Simulation summary

DFT (PBEsol) predicts that rock-salt SmTe (4f electrons in the valence) has a net magnetization of 3.0 μB per atom.
MS2 predicts that orthorhombic RbCuZrSe3 (#63) has a unit-cell edge length a of 3.885 Å, a lattice parameter b of 15.370 Å and a cell parameter along the c axis of 10.131 Å. Experimentally, RbCuZrSe3 (Cmcm) has a = 3.895 Å (single crystal, 293 K, single-crystal X-ray diffraction, on the paper's own axes).
AM05 gives tetragonal Fe2Ge3 (#116) a spin moment of iron of 0.00 μ_B.
HSE06+D3 predicts that inverse spinel MgFe2O4 (#74) (remark: D3 may have made this false; the highest polar mode's) has a TO(Γ) frequency of 712 cm^-1.
PBE0 gives orthorhombic CsLu7S11 (#64) (on the r2SCAN+rVV10 structure) a calculated smallest direct gap of 3.57 eV.
AM05 gives tetragonal CsO2 (I4/mmm) a spin moment of oxygen of 0.32 μ_B.
G₀W₀@r²SCAN gives triclinic Ba2B10O17 (#2) (on the r2SCAN structure) a calculated energy band gap of 9.0 eV.
revPBE+D3 gives blythite (Mn5Si3O12) (remark: D3 may have made this false) a cell volume per atom of 10 Å³ per atom. As measured, Mn5Si3O12 (Ia-3d) has a volume of 10.40 Å³/atom (diffraction).
DFT (PBE) predicts that cubic TlI (remark: too near zero to be told from an imaginary frequency; without LO-TO splitting) has a highest phonon wavenumber at q = 0 (without LO–TO splitting) of 12 cm^-1. Experimentally, TlI (Pm-3m) has a zone-centre TO phonon of 53 cm⁻¹ (CsCl type, infrared absorption).
optB88-vdW predicts that cubic perovskite KTaO3 has a cell volume per atom of 13 Å³ per atom. Experiment gives it a volume of 12.69 Å³/atom (298 K, diffraction).
r2SCAN meta-GGA predicts that rhombohedral AsI3 (#148) has a cell volume per atom of 43 Å³ per atom. As measured, it has a volume of 40.19 Å³/atom (diffraction).
PBE+D3 gives cristobalite-type BPO4 (I-4) a formation energy per atom of -2.3 eV per atom.
optB86b-vdW predicts that β-SrCN2 (#166) has a formation energy per atom of -1.0 eV per atom. In experiments on SrCN2 (phase not stated), the formation enthalpy is -72.5 kcal/mol (298 K).
HSE06 hybrid DFT gives antifluorite Mg2Pb a cell volume per atom of 27 Å³ per atom. In the lab, it shows a volume of 26.62 Å³/atom (diffraction).
vdW-DF3-opt2 predicts that monoclinic AlBr3 (#14) has a formation energy per atom of -1.1 eV per atom. In experiments on it, the formation enthalpy is -511 kJ/mol (298 K).
LAK gives marcasite FeTe2 (#58) (remark: in its own antiferromagnetic order) a net magnetization of 0.0 μB per atom.